[MS-B86bl] Sc5Pt4Si [P4/mmm]: volume = 18 Å³ per atom
[SevenNet-l3i5 (machine-learned potential)] Be₂Sn₃Se₃Te₂ [R3m], at 4 GPa: volume = 24 Å³ per atom
[CAM-B3LYP] ordered CuIn₀.₅Ga₀.₅O₂ [R3̄m]: volume = 12 Å³ per atom
[SevenNet-0 (machine-learned potential)] GaIrV₃Te₈ [R3m]: volume = 25 Å³ per atom
[HSE06+D3] C₂F₆Se [P2₁/m], at 4.5 GPa (remark: doubtful: two programs disagree under rev-vdW-DF2): volume = 12 Å³ per atom
[optB88-vdW] PbCoIrMn [F4̄3m]: volume = 16 Å³ per atom
[LDA] CsAgF₄ (cesium tetrafluoroargentate(III)) [P4/mmm]: volume = 17 Å³ per atom
[OFR2] WCo3 [P-6m2]: volume = 12 Å³ per atom [experimental value: WCo3 (P63/mmc): volume 11.69 Å³/atom (diffraction)]
[LDA] cubic sodium selenoantimonate, at 1.5 GPa: volume = 23 Å³ per atom [experimental value: Na3SbSe4 (I-43m) at ambient pressure: volume 26.38 Å³/atom (diffraction)]
[r2SCAN] CuRh₂Ge [Fm3̄m]: volume = 13 Å³ per atom
[OFR2] Pd₆MnAl [P4/mmm]: volume = 14 Å³ per atom
[Stillinger-Weber (force field)] ordered CdS₀.₂Se₀.₂Te₀.₆ [R3m], R3m order with 21% unlike pairs: volume = 31 Å³ per atom
[PBEsol] gamma-brass In₄Au₉: volume = 18 Å³ per atom [experimental value: volume 18.34 Å³/atom (diffraction)]
[r²SCAN+D3(BJ)] C14H10N2 [P21/c]: volume = 9 Å³ per atom [experimental value: volume 9.51 Å³/atom (296 K, diffraction)]
[PBEsol] BeO [P42/mnm]: volume = 7 Å³ per atom [experimental value: volume 6.97 Å³/atom (diffraction)]
[LDA] B1 scandium nitride, +1.5% biaxial strain in the (110) plane: volume = 11 Å³ per atom [experimental value: unstrained ScN (Fm-3m): volume 11.46 Å³/atom (diffraction)]